- monoclinic ZrSn2S6 in C2/m, monoclinic, biaxially strained by -2.25% in the (001) plane: r2SCAN+D3(BJ) lattice constant a 18.70 Å, lattice constant b 3.575 Å, lattice constant c 6.012 Å, density 4.305 g/cm³, mean distance to the nearest neighbour 2.540 Å, shortest distance from S to its first shell of neighbours 2.536 Å
- Co2Al13Cd in Amm2: DFT (PBE) lattice constant a 8.550 Å, lattice constant b 5.282 Å, lattice constant c 11.73 Å, density 3.643 g/cm³, mean distance to the nearest neighbour 2.543 Å, shortest distance from Co to its first shell of neighbours 2.428 Å
- trigonal Ge2SbAsTe5 in P3m1, trigonal, -1.6% [1-100] uniaxial strain: rev-vdW-DF2 lattice constant a 4.166 Å, lattice constant c 16.98 Å, density 6.314 g/cm³, mean distance to the nearest neighbour 2.901 Å, shortest distance from Sb to its first shell of neighbours 2.988 Å, longest distance from Sb to its first shell of neighbours 3.191 Å
- TiSn2S6, free-standing 2D crystal: DFT (PBE) lattice constant a 3.606 Å, lattice constant b 18.99 Å, mean distance to the nearest neighbour 2.516 Å, height between the outermost atoms 2.973 Å
- monoclinic PtPdSe3S in P21, monoclinic, +1.5% [010] uniaxial strain: rev-vdW-DF2 lattice constant a 5.811 Å, lattice constant b 5.762 Å, lattice constant c 7.799 Å, density 7.256 g/cm³, mean distance to the nearest neighbour 2.381 Å, shortest distance from Pd to its first shell of neighbours 2.440 Å
- trigonal MgZn5O6 in P3m1, trigonal, biaxially strained by -2% in the (0001) plane: DFT (PBEsol) lattice constant a 3.182 Å, lattice constant c 15.91 Å, density 5.325 g/cm³, mean distance to the nearest neighbour 1.960 Å, shortest distance from Mg to its first shell of neighbours 1.944 Å, longest distance from Mg to its first shell of neighbours 1.970 Å
- orthorhombic Cs2Pb2Br3I3 in Pmmm, orthorhombic, at 2 GPa: DFT (PBEsol) lattice constant a 5.691 Å, lattice constant b 5.908 Å, lattice constant c 12.20 Å, density 5.267 g/cm³, mean distance to the nearest neighbour 3.155 Å, shortest distance from Cs to its first shell of neighbours 4.090 Å
- rhombohedral Pb6ZnSe7 in R-3m, rhombohedral, +2.4% [0001] uniaxial strain: DFT (PBEsol) lattice constant a 4.187 Å, lattice constant c 74.54 Å, density 8.193 g/cm³, mean distance to the nearest neighbour 2.978 Å, shortest distance from Zn to its first shell of neighbours 2.761 Å, longest distance from Zn to its first shell of neighbours 2.761 Å
- orthorhombic NbW3S8 in Pmm2, orthorhombic, biaxially strained by +2.4% in the (010) plane: r2SCAN+D3(BJ) lattice constant a 3.288 Å, lattice constant b 12.16 Å, lattice constant c 5.700 Å, density 6.564 g/cm³, mean distance to the nearest neighbour 2.427 Å, shortest distance from S to its first shell of neighbours 2.410 Å
- tetragonal La2CoSnO6 in P4/mmm, tetragonal: DFT (PBEsol) lattice constant a 3.936 Å, lattice constant c 7.936 Å, density 7.449 g/cm³, mean distance to the nearest neighbour 2.081 Å, shortest distance from Co to its first shell of neighbours 1.923 Å, longest distance from Co to its first shell of neighbours 1.968 Å
- hexagonal Zr3Ag4Ge2 in P-62m, hexagonal, biaxially strained by -2% in the (0001) plane: DFT (PBE) lattice constant a 6.804 Å, lattice constant c 4.190 Å, density 8.406 g/cm³, mean distance to the nearest neighbour 2.697 Å, shortest distance from Ge to its first shell of neighbours 2.583 Å, longest distance from Ge to its first shell of neighbours 2.919 Å
- monoclinic ordered Sn0.75Ge0.25O in C2/m, monoclinic, +3% [001] uniaxial strain: rev-vdW-DF2 lattice constant a 5.380 Å, lattice constant b 5.369 Å, lattice constant c 19.52 Å, density 5.806 g/cm³, mean distance to the nearest neighbour 2.139 Å, shortest distance from Ge to its first shell of neighbours 1.982 Å
- tetragonal ordered Ge0.5Si2.5N4 in I-4, tetragonal: DFT (r2SCAN) lattice constant a 6.489 Å, lattice constant c 6.532 Å, density 3.925 g/cm³, mean distance to the nearest neighbour 1.746 Å, shortest distance from N to its first shell of neighbours 1.728 Å, longest distance from N to its first shell of neighbours 1.831 Å
- tetragonal Mg6N2PSb in P4/mmm, tetragonal, -1.2% [110] uniaxial strain: DFT (PBEsol) lattice constant a 4.223 Å, lattice constant c 8.524 Å, density 3.568 g/cm³, mean distance to the nearest neighbour 2.276 Å, shortest distance from Sb to its first shell of neighbours 2.966 Å, longest distance from Sb to its first shell of neighbours 3.069 Å
- In3Se2S in Cm: PBE+D3(BJ) lattice constant a 20.11 Å, lattice constant b 3.987 Å, lattice constant c 9.420 Å, density 5.227 g/cm³, mean distance to the nearest neighbour 2.599 Å, β of the conventional cell 115.9 °
- hexagonal tin(IV) oxide in P6222, hexagonal: DFT (PBE) lattice constant a 6.033 Å, lattice constant c 6.648 Å, density 3.583 g/cm³, mean distance to the nearest neighbour 1.951 Å, shortest distance from Sn to another atom 1.951 Å [experiment: SnO2 (tetragonal, hexagonal or orthorhombic): density = 6.95 g/cm³]
- hexagonal tungsten silicide in P6222, hexagonal: DFT (PBE) lattice constant a 4.615 Å, lattice constant c 6.646 Å, density 9.754 g/cm³, mean distance to the nearest neighbour 2.579 Å [experiment: a = 4.614, c = 6.414 Å (hexagonal), density = 10.12 g/cm³ (CrSi2 type (C40), X-ray density)]
- hexagonal Tb5NiPb3 in P63/mcm, hexagonal: DFT (PBE) lattice constant a 9.216 Å, lattice constant c 6.721 Å
- trigonal SnGe2SiO8 in P3, trigonal: DFT (PBE) lattice constant a 5.289 Å, lattice constant c 9.374 Å, density 3.072 g/cm³, mean distance to the nearest neighbour 1.715 Å
- hexagonal KPb2PCl2 in P-6m2, hexagonal, at 2 GPa: DFT (PBEsol) lattice constant a 4.026 Å, lattice constant c 11.42 Å, density 5.750 g/cm³, mean distance to the nearest neighbour 2.942 Å, shortest distance from Cl to its first shell of neighbours 3.010 Å, longest distance from Cl to its first shell of neighbours 3.140 Å
- hexagonal HfV6Al6 in P6/mmm, hexagonal: DFT (PBE) lattice constant a 5.117 Å, lattice constant c 9.055 Å
- cubic perovskite potassium germanium triiodide: DFT (r2SCAN) lattice constant a 5.889 Å, density 4.004 g/cm³, mean distance to the nearest neighbour 3.188 Å
- GaAl2PAs2 in P3m1, -3.6% biaxial strain in the (0001) plane: DFT (PBEsol) lattice constant a 3.818 Å, lattice constant c 9.899 Å, density 4.045 g/cm³, mean distance to the nearest neighbour 2.370 Å, shortest distance from P to its first shell of neighbours 2.348 Å, longest distance from P to its first shell of neighbours 2.352 Å
- TiSi2O6 in C2, -1.2% uniaxial strain along [010]: DFT (PBE) lattice constant a 9.490 Å, lattice constant b 4.997 Å, lattice constant c 5.766 Å, density 2.430 g/cm³, mean distance to the nearest neighbour 1.653 Å, shortest distance from Si to its first shell of neighbours 1.632 Å
- alpha-GeSe in Pnma: rev-vdW-DF2 lattice constant a 10.98 Å, lattice constant b 3.886 Å, lattice constant c 4.396 Å, density 5.366 g/cm³, mean distance to the nearest neighbour 2.590 Å [experiment: a = 10.842, b = 3.839, c = 4.395 Å (295 K, powder XRD, on the paper's own axes), density = 5.6 g/cm³]
- InNbC2 in P63mc: DFT (PBEsol) lattice constant a 3.535 Å, lattice constant c 11.27 Å, density 6.311 g/cm³, mean distance to the nearest neighbour 2.050 Å
- tetragonal germanium(IV) oxide, biaxially strained by -1.5% in the (001) plane: DFT (PBE) lattice constant a 4.419 Å, lattice constant c 2.936 Å, density 6.061 g/cm³, mean distance to the nearest neighbour 1.904 Å, shortest distance from Ge to its first shell of neighbours 1.904 Å, longest distance from Ge to its first shell of neighbours 1.912 Å [experiment: unstrained GeO2 (P42/mnm): a = 4.396 Å (298 K, X-ray powder diffraction); unstrained GeO2 (α, tetragonal, P42/mnm): density = 6.239 g/cm³ (293 K)]
- rhombohedral ordered Ge1.5Si1.5N4 in R3, rhombohedral, biaxially strained by +1.6% in the (0001) plane: DFT-LDA lattice constant a 9.491 Å, lattice constant c 5.690 Å, density 4.649 g/cm³, mean distance to the nearest neighbour 1.772 Å, shortest distance from Si to its first shell of neighbours 1.736 Å, longest distance from Si to its first shell of neighbours 1.804 Å
- Sc4InN5 in Immm: DFT (PBE) lattice constant a 3.230 Å, lattice constant b 4.559 Å, lattice constant c 16.09 Å, density 5.113 g/cm³, mean distance to the nearest neighbour 2.246 Å, shortest distance from In to its first shell of neighbours 2.279 Å
- monoclinic InTl2GaSe4 in P2/m, monoclinic, biaxially strained by +0.5% in the (001) plane: DFT (PBEsol) lattice constant a 6.847 Å, lattice constant b 3.931 Å, lattice constant c 7.460 Å, density 7.519 g/cm³, mean distance to the nearest neighbour 2.799 Å, shortest distance from In to its first shell of neighbours 2.753 Å
- MgZn4O5 in P3m1, +1% uniaxial strain along [1-100]: DFT (PBEsol) lattice constant a 3.268 Å, lattice constant c 25.90 Å, density 5.109 g/cm³, mean distance to the nearest neighbour 1.975 Å, shortest distance from Zn to its first shell of neighbours 1.976 Å, longest distance from Zn to its first shell of neighbours 1.988 Å
- Ru3Co2Cu in Pm, -3% uniaxial strain along [010]: DFT (PBE) lattice constant a 4.531 Å, lattice constant b 2.554 Å, lattice constant c 6.470 Å, density 10.75 g/cm³, mean distance to the nearest neighbour 2.526 Å, shortest distance from Co to its first shell of neighbours 2.495 Å